Simulation summary

HSE06+D3(BJ) predicts that Pb4H6Cl10Si4 in P-1 (-3.6% uniaxial strain along [100], other dimensions held) (remark: doubtful) has a directionally averaged hole effective mass (harmonic mean) of 4.767 m_0.

r²SCAN gives YSc2Al2N5 in C2/m a directionally averaged hole effective mass (harmonic mean) of 0.478 m_0.

r²SCAN gives Sc2GeS4 in C2/m a directionally averaged hole effective mass (harmonic mean) of 0.830 m_0.

DFT-LDA gives Mg2RuH6 in Fm-3m (remark: doubtful) a directionally averaged hole effective mass (harmonic mean) of 8.485 m_0.

GGA-PBEsol predicts that TlAg2AuS2 in C2/c has a directionally averaged hole effective mass (harmonic mean) of 0.907 m_0.

TASK predicts that Xe in Fm-3m has a directionally averaged hole effective mass (harmonic mean) of 2.590 m_0.

HSE predicts that MgZnNa4Si2Se8 in Amm2 (at 3 GPa) (remark: doubtful) has a directionally averaged hole effective mass (harmonic mean) of 0.957 m_0.

r2SCAN+rVV10+SOC gives SnPbCd2Br4I4 in P-1 (+1.5% biaxial strain in the (100) plane) a directionally averaged hole effective mass (harmonic mean) of 1.230 m_0.

TASK predicts that fcc argon in Fm-3m (at 8 GPa) (remark: doubtful) has a directionally averaged hole effective mass (harmonic mean) of 1.550 m_0.

GGA-PBEsol gives wurtzstannite copper zinc germanium sulfide (+1.6% uniaxial strain along [010], other dimensions held) a directionally averaged hole effective mass (harmonic mean) of 0.322 m_0, a total energy per atom referenced to zero strain of 1.738 meV atom⁻¹ and a uniaxial tensile stress (negative in compression) of 2.071 GPa.

HSE06+D3(BJ) predicts that C2H8N4O3 in P2_1/c (at 1.5 GPa) (remark: doubtful) has a directionally averaged hole effective mass (harmonic mean) of 4.474 m_0.

GGA-PBEsol predicts that SrLa2SnO6 in R3 (+2% biaxial strain in the (0001) plane) has a directionally averaged hole effective mass (harmonic mean) of 1.579 m_0, a total energy per atom referenced to zero strain of 8.636 meV atom⁻¹ and a direction-averaged in-plane stress σip (positive for tension) of 4.548 GPa.

r2SCAN+D3(BJ) gives 3R-molybdenum diselenide a directionally averaged hole effective mass (harmonic mean) of 0.896 m_0. In experiments on MoSe2 (P63/mmc), the hole mass is 0.6 m_e (monolayer, 80 K, micro-ARPES).

r2SCAN+D3(BJ) predicts that GeP2O6F2 in P-3 (on the lattice of SnP2O6F2) (remark: doubtful) has a directionally averaged hole effective mass (harmonic mean) of 3.126 m_0.

r2SCAN+D3(BJ) predicts that CaZnAsI in R-3m has a directionally averaged hole effective mass (harmonic mean) of 0.317 m_0.

rev-vdW-DF2 predicts that C10H14O4Pt in P-1 (at 4 GPa) (remark: doubtful) has a directionally averaged hole effective mass (harmonic mean) of 1.420 m_0.

BLYP gives CaPb2Te3 in Immm a directionally averaged hole effective mass (harmonic mean) of 0.178 m_0.

TASK predicts that CuPN2 in I-42d has a directionally averaged hole effective mass (harmonic mean) of 2.264 m_0.

rMS-RPBEl gives Cs2AlInC4O12 in P-1 (remark: doubtful) a directionally averaged hole effective mass (harmonic mean) of 5.735 m_0.

r²SCAN predicts that Na4K2I5Cl in C2/m has a directionally averaged hole effective mass (harmonic mean) of 0.992 m_0.

r²SCAN gives Mg2Pb3S3Se2 in Imm2 a directionally averaged hole effective mass (harmonic mean) of 0.266 m_0.

r²SCAN predicts that Ga6AlPSb6 in Imm2 (-1% biaxial strain in the (001) plane) has a directionally averaged hole effective mass (harmonic mean) of 0.188 m_0, a total energy per atom referenced to zero strain of 1.711 meV atom⁻¹ and a direction-averaged in-plane stress σip (positive for tension) of -1.014 GPa.

GGA-PBEsol gives Ga2Se2Te in I41md (-1% biaxial strain in the (100) plane) a directionally averaged hole effective mass (harmonic mean) of 0.362 m_0, a total energy per atom referenced to zero strain of 1.138 meV atom⁻¹ and a direction-averaged in-plane stress σip (positive for tension) of -0.532 GPa.

r²SCAN predicts that CsNaZnS2 in C2/c has a directionally averaged hole effective mass (harmonic mean) of 0.909 m_0.